First-principles data

We ran r²SCAN+rVV10 on P-6m2 WN(10-10) on I-42m Cu2HgSiTe4(001) and found that its shortest distance across is 1.96 Å and its interface dipole is 0.347 eV. When MnFeB2 [Pmc21] is calculated with DFT (r2SCAN), the shear modulus is 176 GPa and the Young's modulus is 404 GPa. We ran DFT-PBEsol on hexagonal InNi3 and found that its formation energy is -0.09 eV/atom. Measurements on it find a formation enthalpy of -47.1 kJ/mol (at 298 K). We ran r²SCAN+rVV10 with HSE06 band edges on Fm-3m K2O(111) on R-3m CdCl2(0001) and found that its valence offset (film less substrate) is 4.05 eV and its conduction offset (film less substrate) is 2.40 eV. When a hexagonal Tc(0001)/rhombohedral CdCl2(0001) junction is calculated with r²SCAN+rVV10 (remark: this method failed a lab check: work of separation), the work of separation is 0.726 J/m². We ran r²SCAN+rVV10 with HSE06 band edges on cubic SiC2N4(111) deposited on cubic Rb2Se(111) and found that its valence offset (film less substrate) is -2.21 eV and its conduction offset (film less substrate) is 0.722 eV. When ReW9 [P-1] is calculated with DFT (r2SCAN), the formation energy is 0.01 eV/atom. When the InAs(110)/Sb interface is calculated with r²SCAN with HSE06 band edges (remark: this method failed a lab check: a barrier's change between two contacts on one III–V crystal; this method failed a lab check: a barrier's change between two nitrides or other such compounds on Si or Ge), the electron barrier is -0.538 eV and the hole barrier is 0.787 eV. When Cu3Au(111) in contact with Ta2O5(111) is calculated with r²SCAN+rVV10, the spacing is 1.89 Å. When a cubic BaF2(111)/trigonal La2O3(0001) junction is calculated with r²SCAN+rVV10, the work of separation is 0.585 J/m², the shortest distance across is 2.51 Å and the interface dipole is -1.15 eV. When Al2WO6 [P42/mnm] is calculated with DFT (r2SCAN), the net magnetic moment is 0.00 μB/atom. When Fm-3m Al(111) on P-421m BaSe3(100) is calculated with r²SCAN+rVV10 with HSE06 band edges (remark: this method failed a lab check: a barrier's change between two metals on one substrate), the electron barrier is 0.971 eV and the hole barrier is 0.886 eV.